{"compound": "InAuSn", "space_group": "F-43m", "method": "r2SCAN+rVV10", "computed band gap [eV]": 0.00}
{"compound": "Co₂NiAl", "space_group": "P4/mmm, tetragonal", "system": "-3% uniaxial strain along [110]", "method": "r²SCAN", "computed band gap [eV]": 0.00}
{"compound": "NbPt2", "space_group": "Immm", "system": "+3% shear strain between [100] and [001]", "method": "BLYP", "computed band gap [eV]": 0.00}
{"compound": "ordered Ta₀.₅Nb₀.₅C", "space_group": "P-6, hexagonal", "method": "HISS", "computed band gap [eV]": 0.00}
{"compound": "zinc-blende magnesium selenide", "space_group": "F-43m, cubic", "experimental value": "band gap 4.0 eV (zincblende)", "method": "GW (G0W0 from r2SCAN)", "computed band gap [eV]": 4.49}
{"compound": "NaLi3B2F10", "space_group": "C2/m", "system": "+1% biaxial strain in the (001) plane, other dimensions held", "method": "LDA", "computed band gap [eV]": 7.02}
{"compound": "CaAs₂", "space_group": "P2₁/m, monoclinic", "method": "MS0", "computed band gap [eV]": 0.00}
{"compound": "MgCd₃TeS₃", "space_group": "Cm, monoclinic", "method": "HSEsol", "computed band gap [eV]": 2.19}
{"compound": "Ir₃Ga₂Al", "space_group": "P4/mmm, tetragonal", "system": "+1.5% biaxial strain in the (001) plane", "method": "SCAN", "computed band gap [eV]": 0.00}
{"compound": "HfIrAuIn", "space_group": "F-43m, cubic", "system": "on the lattice of HfIrCuIn", "method": "rMS-RPBEl", "computed band gap [eV]": 0.00}
{"compound": "GeSi2", "space_group": "I-4m2", "system": "+2.4% uniaxial strain along [001]", "method": "PBE0", "computed band gap [eV]": 1.64}
{"compound": "Pb₂HgSnSe₄", "space_group": "P2/m, monoclinic", "method": "HSE", "computed band gap [eV]": 0.00}
{"compound": "RhPdO₂", "space_group": "R-3m, rhombohedral", "system": "-3% uniaxial strain along [11-20]", "experimental value": "unstrained RhPdO2 (R-3m): band gap 0 eV (metallic, no gap)", "method": "HSE", "computed band gap [eV]": 0.00}
{"compound": "hexagonal trinickel nitride", "system": "+1.2% biaxial strain in the (10-10) plane", "method": "WC", "computed band gap [eV]": 0.00}
{"compound": "Ta2NbWRu2", "space_group": "Cmmm", "system": "at 15 GPa", "method": "HSE", "computed band gap [eV]": 0.00}
{"compound": "zirconium orthogermanate (ZrGeO₄)", "space_group": "Cmmm, orthorhombic", "method": "RS-DDH", "computed band gap [eV]": 3.59}
{"compound": "MgZn3O4", "space_group": "P-4m2", "experimental value": "Mg0.25Zn0.75O (alloy, wurtzite, P63mc): band gap 3.8 eV (film, 300 K, optical absorption)", "method": "QSGW", "computed band gap [eV]": 4.55}
{"compound": "Sr₂MgCrO₆", "space_group": "I4/m, tetragonal", "method": "HSE", "remark": "doubtful", "computed band gap [eV]": 1.38}
{"compound": "PtZn₂", "space_group": "I4/mmm, tetragonal", "method": "HSE12+SOC", "computed band gap [eV]": 0.00}
{"compound": "Pb4CdSnS6", "space_group": "P-3m1", "method": "B1WC", "computed band gap [eV]": 0.91}
{"compound": "SrThI₆", "space_group": "R-3, rhombohedral", "method": "r²SCAN", "computed band gap [eV]": 3.48}
{"compound": "NaAgO", "space_group": "Cmme, orthorhombic", "method": "GGA-PBEsol", "computed band gap [eV]": 0.91}
{"compound": "CdMgSSe", "space_group": "P3m1, trigonal", "method": "HSE", "computed band gap [eV]": 2.28}
{"compound": "PbCd3SeS3", "space_group": "Cm", "method": "HSE", "computed band gap [eV]": 2.32}
{"compound": "Zn2Si2As3P", "space_group": "C2", "method": "r2SCAN50", "computed band gap [eV]": 3.83}
{"compound": "orthorhombic indium orthovanadate", "system": "+0.8% uniaxial strain along [100]", "method": "GGA-PBEsol", "computed band gap [eV]": 3.11}
{"compound": "chalcopyrite copper indium disulfide", "space_group": "I-42d, tetragonal", "experimental value": "band gap 1.53 eV (chalcopyrite, 300 K)", "method": "B1WC", "computed band gap [eV]": 1.08}
{"compound": "gamma-phosphorus(V) nitride", "system": "-1% uniaxial strain along [100]", "experimental value": "P3N5 (amorphous): optical gap 5.1 eV (film, approximate value)", "method": "AM05", "computed band gap [eV]": 2.64}
{"compound": "Rb₂MgGeTe₄", "space_group": "I-42m, tetragonal", "system": "-0.8% biaxial strain in the (100) plane", "method": "B3LYP", "computed band gap [eV]": 1.98}
{"compound": "GaAl₃As₂PSb", "space_group": "Pm, monoclinic", "method": "HISS", "computed band gap [eV]": 1.33}
{"compound": "PbZn₄Se₃Te₂", "space_group": "R3m, rhombohedral", "method": "LDA", "computed band gap [eV]": 0.00}
{"compound": "BaScAgS2Se", "space_group": "Cmcm", "system": "at 3 GPa", "method": "GGA-PBEsol", "computed band gap [eV]": 0.92}